Calculated properties

Within DFT (PBE), zirconium monobromide (P4/nmm) is found to have a cell volume per atom of 27 Å³/atom. Experimentally, ZrBr (R-3m) has a volume of 24.86 Å³/atom (diffraction).
the plutonium manganese hydride PuMnH8 (P-4n2) was studied in r2SCAN meta-GGA, where its heat of formation equals -0.2 eV atom⁻¹.
calcium lanthanum sulfide (I-42d) was studied in HSE06 hybrid DFT, where its calculated energy gap equals 3.1 eV. When CaLa2S4 (Th3P4 type, I-43d) is measured, the band gap is 2.7 eV (powder).
lithium barium fluoride (Pm-3m) was studied in DD-r²SCANH with spin-orbit coupling, where its DD-r2SCANH minimum direct gap minus fundamental gap equals 0.00 eV.
the tungsten chromium silicide W3CrSi8 (P4/mmm) was studied in r2SCAN meta-GGA, where its bulk elastic modulus equals 227 GPa.
the calcium manganese ruthenium germanide Ca2MnRuGe2 (P-4m2) was studied in r2SCAN meta-GGA, where its heat of formation equals -0.5 eV atom⁻¹.
Cd3MnSe4 (Pmn21) was studied in r2SCAN meta-GGA, where its largest atomic magnetic moment equals 4.31 μB, its μ_0M_s equals 0.00 T and its energy of the lowest non-ferromagnetic order relative to the ferromagnetic state equals -3 meV per magnetic atom.
Within r²SCAN+U, the iron palladium oxide FePd2O6 (P3) is found to have a crystallographic density Dx of 6.51 g/cm³, a ΔE vs. competing phases of 115 meV/atom and a DOS at EF of 0.36 per eV per atom.
the calcium zinc nitride CaZnN (P4/nmm) was studied in r2SCAN meta-GGA, where its heat of formation equals -0.6 eV atom⁻¹.
vanadium ferrite (Imma) was studied in r2SCAN meta-GGA, where its largest atomic magnetic moment equals 3.62 μB, its μ_0M_s equals 0.32 T and its Fermi-level spin polarization magnitude equals 10 %. Experimentally, Fe2VO4 (spinel, Fd-3m) has a saturation moment per atom of 0.103 μB.
Within r2SCAN meta-GGA, Ba3MgO4 (P21/m) is found to have a cell volume per atom of 18 Å³/atom.
larnite (dicalcium silicate) was studied in HSE06 hybrid DFT, where its cell volume per atom equals 12 Å³/atom. In the lab, it shows a volume of 12.38 Å³/atom (diffraction).
(H3O)Cl3·H2O (P2_1/m) was studied in r²SCAN+D4, where its calculated minimum vertical gap between the valence and conduction bands equals 3.28 eV.
Within r2SCAN meta-GGA, the cesium chromium sulfide CsCrS2 (P-1) is found to have a cell volume per atom of 31 Å³/atom.
Within r²SCAN+rVV10, the barium magnesium mercury phosphide BaMgHgP2 (P3m1) is found to have a cell volume per atom of 25 Å³/atom.
Within r2SCAN meta-GGA, the potassium gold hafnium telluride KAuHfTe3 (P2_1/m) is found to have a crystallographic density Dx of 7.16 g/cm³, a ΔE vs. competing phases of -5 meV/atom and an E_coh of 3.79 eV atom⁻¹.